DFT results

We ran HSE on the Sr-Ca-Ag compound SrCa4Ag5 (space group P4/mmm) (remark: doubtful: it includes the strain energy of another functional's geometry) and found that its formation enthalpy is -0.25 eV per atom. We ran HISS on Ni4AgCu (space group Amm2) (remark: doubtful) and found that its volume per atom is 13.3 Å³ per atom. When ZrMoSi2C4 (space group P3m1) is calculated with LDA, the theoretical energy band gap is 0.00 eV. When C15 NpNi2 is calculated with HISS, the volume per atom is 15.4 Å³ per atom. In the lab, NpNi2 (Fd-3m) shows a volume of 14.90 Å³/atom (diffraction). When ZnAl2SnN4 (zinc aluminum tin nitride) (space group Cm) is calculated with GGA-PBEsol, the volume per atom is 11.8 Å³ per atom. We ran HSE06+D3(BJ) on In3Ga3Se4Te2 (space group Cm) and found that its theoretical direct gap E_g,dir is 1.203 eV. When Ca2PtRhSi2 (calcium platinum rhodium silicide) (space group P2_1/m) (+1.5% biaxial strain in the (001) plane) is calculated with r²SCAN, the N(E) within ~0.4 eV of E_F is 0.519 states/eV per atom, the E_strain is 3.132 meV per atom and the direction-averaged in-plane stress σ_ip (positive for tension) is 1.711 GPa. We ran HISS on the Zr-Pd-Ga compound ZrPd5Ga (space group P4/mmm) (+2% uniaxial strain along [001], other dimensions held) and found that its theoretical energy band gap is 0.00 eV. We ran MACE-MPA-0 (machine-learned potential) on half-Heusler ZrPdPb and found that its G_Hill is 39.32 GPa, its polycrystalline Young's modulus (Hill) is 104.6 GPa, its C11 is 139.8 GPa, its C12 is 83.74 GPa, its C44 is 49.31 GPa and its ν_H is 0.330. When C18H16N2O4 (space group P-1) (at 4.5 GPa) is calculated with HSE06+D3(BJ), the theoretical direct gap E_g,dir is 3.271 eV and the hole eff. mass (directional harmonic avg.) is 2.563 m_e. We ran HSE on Sn4Ge4SeSTe6 (space group Pm) and found that its volume per atom is 28.5 Å³ per atom. When the Ta-Rh-Ni compound TaRhNi4 (space group F-43m) (-2% biaxial strain in the (111) plane) is calculated with PET-OMat-S (machine-learned potential), the E_strain is 13.57 meV per atom and the direction-averaged in-plane stress σ_ip (positive for tension) is -9.216 GPa.